{"compound": "Bi2WO6", "space_group": "Pca21", "method": "HSE06+D3", "E_f [eV per atom]": -1.67, "measured": "formation enthalpy -1.659 eV/atom (oxide-melt solution calorimetry)"}
{"compound": "Rb2Mn2Co2H13", "space_group": "Imm2", "method": "r²SCAN", "E_f [eV per atom]": -0.07}
{"compound": "La2MgNiO6", "space_group": "R-3", "method": "PBE+U", "E_f [eV per atom]": -2.68}
{"compound": "Cu5NaS3", "space_group": "P6_322", "method": "r²SCAN", "E_f [eV per atom]": -0.45}